First-principles data

* calcium aluminum tantalum sulfide CaAl2TaS6 (P21, #4): r2SCAN meta-GGA formation energy per atom -1.5 eV atom⁻¹
* CaMgAg2Bi2 (P21/m): r²SCAN+rVV10 average volume per atom 25 Å³/atom
* Bi2 Co1 Pb2 Pd5 Se4 (C2, #5): r2SCAN meta-GGA FM stabilisation energy against the most favourable competing order 5 meV per magnetic atom
* titanium nitride Ti3N4 (C2/m, #12): r2SCAN meta-GGA formation energy per atom -1.6 eV atom⁻¹
* sodium rhodium gallium boride Na2Rh2Ga2B (I4/mmm, #139): r2SCAN meta-GGA average volume per atom 18 Å³/atom
* Bi1 O4 Si2 (P-1, #2): r2SCAN meta-GGA calculated Eg^dir 0.08 eV
* intermetallic Mn6Fe (C2/m, #12): r2SCAN meta-GGA average volume per atom 14 Å³/atom
* As7 In8 Sb1 (F-43m, #216): r²SCAN+rVV10 formation energy per atom -0.3 eV atom⁻¹
* zinc platinum oxide ZnPtO2 (P-6m2, #187): r2SCAN meta-GGA calculated bandgap 0.0 eV
* silver zinc carbide AgZn5C3 (Pmc21, #26): r2SCAN meta-GGA density 6.56 g/cm3, E_hull (compound itself excluded from the hull) 32 meV atom⁻¹, density of states at the Fermi level 0.14 per eV per atom
* copper bismuth oxide Cu4Bi2O (P1, #1): r²SCAN+rVV10 formation energy per atom -0.3 eV atom⁻¹
* aluminum niobium oxide AlNb3O6 (R-3, #148): r2SCAN meta-GGA density 5.31 g/cm3, E_hull (compound itself excluded from the hull) 54 meV atom⁻¹, E_coh per atom 6.71 eV atom⁻¹, density of states at the Fermi level 0.09 per eV per atom
* iron copper gold phosphide Fe2CuAuP2 (Cm, #8): r²SCAN+rVV10 average volume per atom 12 Å³/atom
* rutile PdF2: HSE06 hybrid DFT average volume per atom 14 Å³/atom [measured: volume 13.87 Å³/atom (diffraction)]
* zinc iron scandium oxide Zn7FeScO10 (R3m, #160): r²SCAN+U largest site-resolved magnetic moment 3.77 μ_B, spontaneous magnetization 0.00 T, FM stabilisation energy against the most favourable competing order -238 meV per magnetic atom
* silver iron fluoride AgFe4F14 (P-1, #2): r²SCAN+U bulk modulus B 21 GPa
* intermetallic NaLiSn2(01-18) slab (R-3m, #166): r2SCAN meta-GGA (remark: perhaps lowered by a distortion) surface energy per unit area 0.4 J/m^2
* intermetallic Co3Ni4Pt(100) slab (P4/mmm, #123): r2SCAN meta-GGA vacuum work function 4.8 eV
* C1 O5 Zn3 (Pbam, #55): r²SCAN+rVV10 average volume per atom 10 Å³/atom
* O2 Si1(010) slab (Cmc21, #36): r²SCAN+rVV10 ionisation energy 8.3 eV [measured: O2 Si1 (amorphous): ionisation energy 9.4 eV]
* Cl1 I3 K2 (R-3m, #166): derived from G0W0@HSE06 band gap increase from HSE06 to G0W0 1.84 eV
* Y2Rh3AuCd2 (P-4m2): the RPA on the bulk modulus (on r²SCAN's orbitals) random phase approximation (RPA) bulk modulus B 121 GPa
* N2 O3 Ti4 (C2/m, #12): r2SCAN meta-GGA average volume per atom 10 Å³/atom
* Bi1 O6 Si1 V1 (Pc, #7): r²SCAN+rVV10 formation energy per atom -2.4 eV atom⁻¹